Li2MgZrO4 (I-4m2), +1.6% [001] uniaxial strain, lateral dimensions fixed by rigid-ion Morse (force field) => minimum optical phonon frequency ω_min at the Γ point (imaginary modes negative) -149.4 cm-1
LiNaO (P4/nmm), biaxial ε_∥ = -2.4%, (001) plane by GW (G₀W₀@LDA) => calculated direct band gap 6.167 eV
SnGeSiO6 (P2) by HSE => calculated direct band gap 4.525 eV
LiCuO (I4/mmm), +3.38% shear deformation between [110] and [001] by PBEsol+D3(BJ) => calculated direct band gap 1.779 eV
β-Sn, at 3 gigapascals by GGA-PBEsol => (ρλ)_ab 7.632 10⁻¹⁶ Ω m², c-axis resistivity scaling figure of merit (ρ_0λ) 8.848 10⁻¹⁶ Ω m²
AuZnAl (F-43m), with the lattice vectors of PtZnAl by MACE-MPA-0 (machine-learned potential) (remark: without LO-TO splitting) => highest-frequency Γ mode without LO–TO splitting 251 cm-1
YSc3AlN5 (R3m) by GGA-PBE => E_form -1.64 eV per atom
Na3LiEu2Si8 (Ima2) by PBE+U => a 9.013 Å, cell parameter along the b axis 17.83 Å, lattice parameter c 8.185 Å
Ge2SSe, sheet, -1.2% biaxial strain in its plane by LDA => electron affinity (EA) 3.51 eV
LaCo2Si (R-3m) by PW91 => density of states N(E) averaged over approximately E_F ± 0.2 eV 0.890 states/eV per atom, ⟨v_F⟩ 2.490 10⁵ m/s
Mg2CdHg3O6 (P3m1) by PET-OMat-S (machine-learned potential) => cell volume per atom 13.0 Å3/atom
SnGeO4 (Cmmm) by GGA-PBE (remark: doubtful) => static dielectric constant κ 14.6
NaMnZn2F7 (Imma) by r²SCAN => magnetic moment per atom 0.00 μ_B/atom
TaC (P-6m2), with the lattice vectors of TaN by PET-OMat-S (machine-learned potential) => Hill-averaged shear modulus G_H 144.1 GPa, isotropic Young's modulus in the Voigt–Reuss–Hill (VRH) scheme 379.6 GPa, elastic modulus C11 545.6 GPa, elastic modulus C12 243.2 GPa, elastic modulus C13 212.9 GPa, elastic modulus C33 698.4 GPa [measured: unstrained TaC (B1, Fm-3m): shear modulus = 220 GPa (300 K); unstrained TaC (Fm-3m): Young's modulus = 538 GPa (preferred value)]
AlN (P-6m2) by optB88-vdW => cell volume per atom 12.2 Å3/atom [measured: AlN (P63mc): volume = 10.43 Å³/atom (diffraction)]
Y2Sc2GaN5 (R3m), -3% biaxial strain in the (0001) plane by MS2 => electron effective mass m* 0.28 m0
TaRu2Al (P4/mmm) by r²SCAN => Debye temperature from elastic wave velocities 460.8 K
InAu2As2P (P3m1) by GGA-PBEsol => density of states N(E) averaged over approximately E_F ± 0.4 eV 0.607 states/eV per atom
TaP (P-6m2) by optB88-vdW => density of states N(E) averaged over approximately E_F ± 0.2 eV 0.157 states/eV per atom, ⟨v_F⟩ 4.090 10⁵ m/s
YSc2Ga3N6 (C2) by GGA-PBEsol => electron effective mass m* 0.46 m0
Hg2SeTe (R3m) by GGA-PBE (remark: doubtful) => E_form -0.17 eV per atom
orthorhombic MgSiN2 (Pna21) by PBE+D3 => calculated electronic band gap 4.01 eV [measured: band gap = 5.6 eV (X-ray emission and absorption)]
NiCoSeTe, ultrathin sheet by LDA (remark: doubtful: it relaxed to a cell whose proportions differ from the given one's by over 8%) => magnetic moment per atom 0.00 μ_B/atom
Ge11Sn (P3m1) by SevenNet-0 (machine-learned potential) => Hill-averaged shear modulus G_H 11.66 GPa, isotropic Young's modulus in the Voigt–Reuss–Hill (VRH) scheme 32.00 GPa, elastic modulus C11 54.85 GPa, elastic modulus C12 30.59 GPa, elastic modulus C13 33.64 GPa, elastic modulus C33 74.72 GPa
Cs2AgCrCl6 (P-3m1), +1% uniaxial strain along [11-20] by HSE => calculated electronic band gap 3.09 eV
AlSbO4 (P3_121) by GGA-PBE => cell volume per atom 16.4 Å3/atom
CdHgTe2 (P-6m2), initial space group P-6m2 by GGA-PBE => E_form -0.16 eV per atom
GeSi5N8 (Pm), biaxial ε_∥ = -3%, (001) plane by GFN1-xTB (tight binding) => electron effective mass m* 0.78 m0
Li4GeCO6 (C2) by GGA-PBEsol => electron effective mass m* 1.28 m0
MnIn2O4 (Fd-3m) by PBE+U => highest spin magnetic moment among all atomic sites 4.700 μ_B
Ba2AlTaO6 (P4/mmm) by HSE06@PBE => calculated electronic band gap 2.73 eV
Sr2TiSnO6 (P4/mmm), P4/mmm ordering, 33% unlike pairs by LDA (remark: doubtful: it includes the strain energy of another functional's geometry) => energy relative to the ordered Fm-3m structure 9.642 meV per atom